r²SCAN run on Ti4MnC5 (space group I4/m, No. 87) finished: volume = 9.9 Å³ per atom
r2SCAN+U run on NaMg2Cr2F14 (space group C2/m) (remark: the crystal is unstable) finished: energy to give off F2 = -0.09 eV per molecule
r2SCAN+U+rVV10 run on Zn3VO5 (space group P-1) finished: volume = 11.7 Å³ per atom
r²SCAN run on Rb3Mg4Ga4NOF24 (space group Cm, No. 8) finished: volume = 14.4 Å³ per atom
r²SCAN run on Li2YFe3Te6 (space group P-31m, No. 162) finished: formation energy = -0.59 eV per atom
r2SCAN+U run on SrNiP2O7 (space group P21/c, No. 14) finished: shear modulus = 43 GPa, Young's modulus = 108 GPa
r2SCAN+U run on Y2Co2O7 (space group Fd-3m) finished: largest atomic moment = 1.12 μB, magnetisation = 0.00 T, lead of parallel spins over the best other order = -13 meV per magnetic atom
r2SCAN+rVV10 run on Cs2Te (space group P63/mmc, No. 194) finished: volume = 56.4 Å³ per atom
r2SCAN+rVV10 run on TlSbTe2 (space group R-3m, No. 166) finished: volume = 33.3 Å³ per atom [experimental value: volume = 32.93 Å³/atom (diffraction)]
r²SCAN run on ScBeAlC2 (space group P3m1, No. 156) finished: bulk modulus = 183 GPa
r²SCAN run on BaSr5As3 (space group Cm) finished: volume = 44.6 Å³ per atom
r2SCAN+U run on Fe2MoO6 (space group P42/mnm, No. 136) finished: volume = 10.7 Å³ per atom
Slack's formula on r2SCAN's elastic constants run on B5C2 (space group P21/c) finished: lattice thermal conductivity at 300 K by Slack's formula = 101.6 W/(m K)
r2SCANh run on MnGaAlTe3Se (space group Pmn21, No. 31) finished: net magnetic moment = 0.00 μB per atom
r²SCAN run on Ca3YW6Si8 (space group P1, No. 1) finished: formation energy = -0.37 eV per atom
r²SCAN run on W3Co2Al (space group P4/mmm, No. 123) finished: density = 13.76 g/cm³, cohesive energy = 6.19 eV/atom, states at Fermi level = 0.259 per eV per atom
r²SCAN run on BiReO4 (space group Cmcm) finished: formation energy = -1.58 eV per atom
HSE run on AgCuZnGeTe4 (space group I-4) finished: calculated least direct gap = 0.37 eV, calculated band gap with spin-orbit coupling = 0.13 eV
r²SCAN run on V9InSn2(001) surface (space group P42/mmc, No. 131) finished: surface energy = 1.91 J/m²
r²SCAN run on Y2MnFeO6 (space group P21/c, No. 14) finished: bulk modulus = 185 GPa
HSE run on C2SO4F4 (space group P21/c, No. 14) finished: calculated least direct gap = 8.50 eV
r2SCAN+U run on ScWO3 (space group R-3, No. 148) finished: calculated band gap = 3.00 eV
r²SCAN run on TaNb4Fe4As4(110) surface (space group I4/m, No. 87) finished: surface energy = 1.61 J/m²
r²SCAN run on alpha-cristobalite GeO2 finished: formation energy = -1.75 eV per atom [experimental value: GeO2 (phase not stated): formation enthalpy = -580 kJ/mol (298 K)]